Simulation summary

Within r2SCAN+rVV10, K3Ag3P2 (R-3m) is found to have a B0 of 31 GPa.
Within r2SCAN meta-GGA, monoclinic N4NbTi4 (C2/m, no. 12) is found to have a B0 of 238 GPa.
Within r2SCAN+rVV10, chalcopyrite copper aluminum disulfide (I-42d, no. 122) is found to have a B0 of 91 GPa. In the lab, it shows a bulk modulus of 99 GPa (300 K, X-ray diffraction under pressure).
trigonal IrSc3Zn2 (P-3m1, no. 164) was studied in r2SCAN meta-GGA, where its B0 equals 111 GPa.